First-principles data

formula & symmetry & system & observed & method & remark & result \\
\hline
Ge3AsO4F3 & P1, #1 & - & - & r²SCAN & doubtful: it includes the strain energy of another functional's geometry & formation energy -1.62 eV per atom \\
U2Ni2In & P4/mbm, #127 & +2.4% (001) biaxial strain & - & PET-OMat-S (machine-learned potential) & - & volume 19.3 Å³ per atom \\
Rb3BiAs6Se12 & P-3, #147 & - & - & MS1 & - & mean electron effective mass 0.39 electron masses \\
In2Ga2Te3Se3 & Cm, #8 & - & - & AK13 & doubtful & hole mass (harmonic mean over directions) 0.585 m_e \\
MnSe & P-3m1, #164 & -1% (0001) biaxial strain & - & mTASK & - & net magnetic moment 0.00 μB per atom \\
Cs2La2SSe3 & P3m1 & - & - & WC & doubtful: it includes the strain energy of another functional's geometry & formation energy -1.82 eV per atom \\
Ba3As2S8 & P-3m1, #164 & +0.75% (0001) biaxial strain & - & DD-r²SCANH & - & calculated smallest direct gap 2.797 eV; median energy of the optical transitions 7.826 eV \\
Cs2LiAgBr2Cl2 & Pmm2, #25 & - & - & vdW-DF3-opt1 & doubtful: it includes the strain energy of another functional's geometry & formation energy -1.68 eV per atom \\
ordered ZnSe0.5Te0.5 & R3m, #160 & ordered, space group R3m, 50% unlike pairs & - & r²SCAN & - & volume 25.6 Å³ per atom \\
Mg7Sn & Fm-3m, #225 & +1% (001) biaxial strain & - & r²SCAN & - & volume 22.7 Å³ per atom \\
RhSn2 & Fm-3m, #225 & - & - & HSE & - & formation energy -0.54 eV per atom \\
Pd2GeSe6 & C2/m, #12 & - & - & LDA & doubtful: it includes the strain energy of another functional's geometry & formation energy -0.29 eV per atom \\
ZnMn2SnO6 & R3, #146 & non-spin-polarized & - & HSE & doubtful: it includes the strain energy of another functional's geometry & energy relative to the ferromagnetic start 2576 meV per Mn atom \\
LiCoN & Pmn2_1, #31 & +1.5% (010) biaxial strain & - & r²SCAN & - & longest distance from Li to its first shell of neighbours 2.004 Å; strain normal to the (010) plane -1.188 % \\
YMn2Sn2 & I4/mmm, #139 & - & - & r²SCAN & not the ground state & net magnetic moment 1.57 μB per atom \\
CaZrN2O8 & P-3, #147 & - & - & r²SCAN & doubtful & hole mass (harmonic mean over directions) 1.850 m_e \\
AgZnGaS3 & Cm, #8 & +1% (001) biaxial strain & - & r²SCAN & - & calculated smallest direct gap 1.262 eV \\
MgScPt4Ga2 & Amm2, #38 & - & - & GGA-PBEsol & - & volume 16.0 Å³ per atom \\
K3SeO4F & P-43m, #215 & - & - & optB88-vdW & doubtful & hole mass (harmonic mean over directions) 5.414 m_e \\
Li5HF4 & R-3m, #166 & - & - & r²SCAN & - & formation energy -2.67 eV per atom \\
RbCuInF6 & P-31c, #163 & - & - & r²SCAN & - & density 3.972 g/cm³; mean distance to the nearest neighbour 2.124 Å; lattice constant a 5.504 Å; lattice constant c 12.04 Å \\
CHBr3 & P63 & at 3 GPa & - & HSE06+BSE & - & binding energy of the lowest direct exciton 1.512 eV; energy of the lowest bright exciton 3.819 eV; refractive index at 589 nm with excitons 2.060 \\
InGaB2As4 & P1, #1 & +0.75% (001) biaxial strain & - & r²SCAN & - & calculated band gap 0.40 eV \\
AgZn2AlTe4 & I-42m, #121 & - & - & r²SCAN & - & mean electron effective mass 0.13 electron masses \\
RbO3I & R3m, #160 & - & RbO3I (Pm-3m): volume 18.47 Å³/atom (diffraction) & PET-OMAD-S (machine-learned potential) & - & volume 17.8 Å³ per atom \\
PdAg2S & Cmcm & - & - & HSE & - & calculated band gap 0.00 eV \\
Ba2AuS2Br & R-3m, #166 & - & - & SCAN & - & formation energy -1.83 eV per atom \\
Sc4Ir3RhPt4Zn4 & P-43m & - & - & vdW-DF-cx & doubtful: it includes the strain energy of another functional's geometry & formation energy -0.85 eV per atom \\
1T-NbSe2 & P-3m1 & - & NbSe2 (P-6m2): volume 22.24 Å³/atom (diffraction) & rev-vdW-DF2 & - & volume 21.5 Å³ per atom \\
TiCo4Cu & F-43m & - & - & EAM (force field) & - & volume 12.6 Å³ per atom \\
Mn3B4 & Immm, #71 & - & a = 2.96, b = 3.032, c = 12.86 Å (diffraction, on the paper's own axes), density 5.98 g/cm³ (orthorhombic, theoretical density) & GGA-PBEsol & - & lattice constant a 2.917 Å; lattice constant b 2.935 Å; lattice constant c 12.63 Å; density 6.388 g/cm³; mean distance to the nearest neighbour 1.905 Å; shortest distance from B to its first shell of neighbours 1.704 Å \\
InGaAl8As4Sb6 & Pm & - & - & r²SCAN & - & onset of strong absorption (10 per μm) 2.354 eV; reflectance at 589 nm 34.69 %; refractive index at 589 nm 3.848; extinction coefficient at 589 nm 0.248; refractive index at 193 nm 0.990; extinction coefficient at 193 nm 2.436 \\